Computed values

Within r2SCAN, Y5CuTe4 (space group I4/m) is found to have an energy of formation of -1.29 eV/atom.

Within r²SCAN+rVV10, the Zr3Ge2 (310) surface (space group P4/mbm) is found to have a work function of 3.86 eV.

Tm9Fe10Ge10 (space group Immm) was studied in r2SCAN, where its energy of formation equals -0.57 eV/atom.

BeO (space group P42/mnm) was studied in r2SCAN, where its net moment equals 0.00 μB/atom.

Within r2SCAN, NiAsO3 (space group P1) is found to have an energy of formation of -1.25 eV/atom.

Ca16RuSi7O32 (space group Cm) was studied in HSE06, where its theoretical band gap equals 2.65 eV.

Within HSE06, Rb2TeO3 (space group P-3) is found to have a net moment of 0.00 μB/atom.

Ho2Rh3In (space group R-3m) was studied in r2SCAN, where its spin polarisation of the current, negative for the minority spin equals 0.00 %, its lowest plasma frequency of any direction equals 3.21 eV, its highest plasma frequency of any direction equals 4.90 eV, its resistivity times mean free path equals 15.9 10⁻¹⁶ Ω m², its resistivity times mean free path, along the best axis equals 10.8 10⁻¹⁶ Ω m² and its resistivity times mean free path, along the worst axis equals 20.9 10⁻¹⁶ Ω m².

Y2ZnSi3 (space group Fddd) was studied in r2SCAN, where its density equals 4.78 g/cm³, its energy above competing phases equals 21 meV/atom, its cohesive energy equals 4.65 eV/atom and its states at Fermi level equals 0.21 per eV per atom.

Br_i in Hf5Ge4 (space group Pnma) was studied in r2SCAN, where its binding energy of one added Br atom equals -3.65 eV, its volume that one added Br atom takes up equals 24.9 Å³ and its change of the cell's net moment with one Br atom added equals 0.00 μB.

Tb2Ti2O7 (space group Fd-3m) was studied in HSEsol, where its density equals 6.93 g/cm³ and its energy above competing phases equals 13 meV/atom. Measurements on it find a density of 6700 kg/m³.

Within r2SCAN, the X2-Y2SiO5 (20-1) surface (remark: about 0.6 eV more on a face of like energy) is found to have a semilocal electron affinity of 1.27 eV and a semilocal ionisation energy of 6.73 eV.

Within r2SCAN, the MnFeGe (11-20) surface (space group P-3m1) is found to have a work function of 4.50 eV.

BaV2O6 (space group Pnma) was studied in r2SCAN, where its shear modulus equals 34 GPa and its Young's modulus equals 86 GPa.

Within r2SCAN, Ta4FeGe (space group P4/mcc) is found to have an energy of formation of -0.20 eV/atom.

Within r2SCAN, BaNd2O4 (space group Pnma) is found to have a static permittivity of 23.1.

Bi2O2(SO4) (space group C2/c) was studied in HSE06 with spin-orbit coupling, where its theoretical band gap equals 3.37 eV.

Within TASK, HgZnO2 (space group R-3m) is found to have a theoretical band gap of 1.51 eV.

Within r2SCAN, Ti2GeN (space group P63/mmc) is found to have a shear modulus of 93 GPa and a Young's modulus of 239 GPa.

cristobalite-type BPO4 was studied in r2SCAN, where its volume equals 10.5 Å³/atom. As measured, BPO4 (I-4) has a volume of 10.38 Å³/atom (diffraction).

Rb6AlSb3 (space group P2_1/m) was studied in r²SCAN+rVV10, where its bulk modulus equals 16 GPa.

Within r²SCAN+rVV10, Ag2ZnGeTeS3 (space group Cm) is found to have a net moment of 0.00 μB/atom.

Within a fit to the RPA's screening (on r²SCAN's bands), Sb(BF4)F4 (space group Cmcm) is found to have an inverse range of the screening of 1.45 Å⁻¹.

Within r²SCAN+rVV10, cubic perovskite BaZrO3 is found to have a density of 6.23 g/cm³, an energy above competing phases of -54 meV/atom and a cohesive energy of 7.02 eV/atom. In experiments on BaZrO3 (Pm-3m), the density is 6.26 g/cm³ (pycnometry).

La4O4Se3 (space group Amm2) was studied in optB86b-vdW, where its net moment equals 0.00 μB/atom.

Within r2SCAN, Bi3InS6 (space group P2_1/m) is found to have an electronic permittivity by r2SCAN of 9.92.

Within r2SCAN, V_Mn^{0} in Pt2MnAl (space group I4/mmm) (Mn-rich) is found to have a defect formation energy of 1.22 eV.

Within r²SCAN+U, CrV3O6 (space group P1) is found to have a volume of 10.0 Å³/atom.

Within HSE06, PaV3O6 (space group R3) is found to have a theoretical band gap of 1.87 eV.

chalcopyrite CuAlSe2 was studied in HSE06, where its theoretical least direct gap equals 2.34 eV and its theoretical band gap with spin-orbit coupling equals 2.29 eV. In experiments on it, the band gap is 2.6 eV and the band gap is 2.67 eV (chalcopyrite, 298 K).

Within r²SCAN+U, Mg7RhMo16O32 (space group I-42m) is found to have an energy of formation of -2.15 eV/atom.

Within HSE06, BaGa2Se4 (space group Cccm) is found to have a theoretical least direct gap of 2.92 eV.